[DFT-PBEsol] In4ZrTe4 (P-1): formation energy per atom = -0.4 eV per atom
[DFT-r2SCAN] Hf4FeCu3 (Pmmm) (remark: doubtful: it includes the strain energy of another functional's geometry): formation energy per atom = -0.1 eV per atom
[SG4] Zr2MoC2 (P4/mbm): formation energy per atom = -0.4 eV per atom
[rev-vdW-DF2] TiV3S5Te3 (P3m1): formation energy per atom = -0.8 eV per atom
[MACE-MPA-0 (machine-learned potential)] Zn7S5Se2 (C2/m): formation energy per atom = -0.5 eV per atom
[PET-MAD-S 1.6 (machine-learned potential)] BaMg2 (C2/c): formation energy per atom = -0.1 eV per atom; vs experiment: BaMg2 (Laves phase, P63/mmc): formation enthalpy = -6.4 kJ/mol
[DFT-HSE06] AgCuHgSnSe4 (Aem2) (remark: doubtful: it includes the strain energy of another functional's geometry): formation energy per atom = -0.3 eV per atom
[DFT-PBEsol] V5C3P2 (R-3m): formation energy per atom = -0.7 eV per atom
[vdW-DF-C09] Ni2Pd4Cu3In3 (P3m1) (remark: doubtful: it includes the strain energy of another functional's geometry): formation energy per atom = -0.2 eV per atom
[SevenNet-0 (machine-learned potential)] YNiPb (P6_3/mmc): formation energy per atom = -0.4 eV per atom
[PET-OMat-S (machine-learned potential)] FeCo4Si2 (R-3m): formation energy per atom = -0.3 eV per atom
[MACE-MPA-0+D3(BJ) (machine-learned potential)] HfTi2S6 (C2/m): formation energy per atom = -1.5 eV per atom
[DFT (LDA)] NbGaF3 (Pm-3m): formation energy per atom = -1.8 eV per atom
[DFT-PBEsol] Mg3CdPbSeTe4 (Cm): formation energy per atom = -0.6 eV per atom
[DFT-r2SCAN] BaRuF6 (R-3m): formation energy per atom = -2.9 eV per atom
[SCAN+rVV10] Cu2CoSe3 (Pmmn) (remark: doubtful: it includes the strain energy of another functional's geometry): formation energy per atom = -0.1 eV per atom
[DFT-r2SCAN] Mo4Al2CN (P-31m): formation energy per atom = -0.2 eV per atom
[DFT-HSE06] MgSnZn4O6 (P3) (remark: doubtful: it includes the strain energy of another functional's geometry): formation energy per atom = -1.6 eV per atom
[rSCAN] MgCu2SnS4 (P-42m) (remark: doubtful: it includes the strain energy of another functional's geometry): formation energy per atom = -0.7 eV per atom
[r²SCAN+D3(BJ)] Si3GeS8 (I-42m): formation energy per atom = -0.7 eV per atom
[DFT-r2SCAN] Fe3PtPdNi7 (Pmmm): formation energy per atom = -0.1 eV per atom
[RPA@PBEsol] AlMo2Mn (F-43m) (remark: not the ground state; doubtful: it includes the strain energy of another functional's geometry): formation energy per atom = 0.0 eV per atom
[DFT-PBEsol] Cu2ZnSnS4 (copper zinc tin sulphide) (Aem2): formation energy per atom = -0.4 eV per atom; vs experiment: Cu2ZnSnS4 (I-4): formation enthalpy = -468 kJ/mol (at 298 K, by reaction calorimetry from simple sulphides)
[PET-OMat-S (machine-learned potential)] Rb2GeCl4 (C2/m): formation energy per atom = -1.6 eV per atom
[DFT-HSE06] TaTi6 (I4/mmm): formation energy per atom = 0.2 eV per atom
[DFT (LDA)] Ti2CoPd2Si4 (P-3m1): formation energy per atom = -0.5 eV per atom
[TPSS] RhIn (C2/m) (remark: doubtful: it includes the strain energy of another functional's geometry): formation energy per atom = -0.3 eV per atom
[r²SCAN+D3(BJ)-ATM] C10H10Cl2CdN6O2 (P-1): formation energy per atom = -0.3 eV per atom
[PET-OMAD-S (machine-learned potential)] ordered Nb0.5Ta0.5Ir3 (P-6m2): formation energy per atom = -0.7 eV per atom
[DFT (LDA)] In2AsAl2P5 (I-4m2) (remark: doubtful: it includes the strain energy of another functional's geometry): formation energy per atom = -0.2 eV per atom
[DFT-PBEsol] Ba3Fe2PbO9 (P-3m1): formation energy per atom = -1.9 eV per atom
[LAK] Ti2MoGe2Si4 (C222) (remark: doubtful: it includes the strain energy of another functional's geometry): formation energy per atom = -0.3 eV per atom